Calculated properties

compound	symmetry	system	method	remark	VBM depth below vacuum [eV]	lab value
alpha-YbH2	-	(110) face, 8.9 Å thick	DFT (PBEsol)	4f levels left out	4.83	-
zinc-blende GaP	-	(110) face, 11.5 Å thick	HSE06@PBE	-	5.75	ionisation energy 5.95 eV ((110) face)
In5NP3As	Imm2	(010) face, 6.1 Å thick	HSE06 hybrid DFT	-	5.16	-
HfSnO4	Cmmm	(010) surface, 6.9 Å film	DFT (PBEsol)	-	7.58	-
Sc2Ge2Se5	P-3m1	two-dimensional crystal, 1 ML	rVV10	-	6.08	-
AlIn2N3	Imm2	(010) face, 5.1 Å thick	DFT (PBE)	-	4.65	-
InCuTe2	P-4m2	two-dimensional crystal, 2-layer stack	PBE+D3(BJ)	-	4.40	-
MoTe2	-	two-dimensional crystal	HSE06 hybrid DFT	-	5.22	-
rutile TiO2	P42/mnm	(001) surface, 7.3 Å film	DFT (PBE)	-	5.60	ionisation energy 7.36 eV (single crystal, (001) face, photoelectron spectroscopy)
SnSiGe2	C2/m	(001) face, H-passivated thin film, t = 21.3 Å	DFT-LDA	-	4.51	-
Bi2Sb2Se3Te3	Cm	two-dimensional crystal, 1 ML	r2SCAN+D3(BJ)-ATM	doubtful	5.82	-
tetragonal SiS2	I-42d	(110) face, 7.6 Å thick	DFT (PBEsol)	-	6.70	-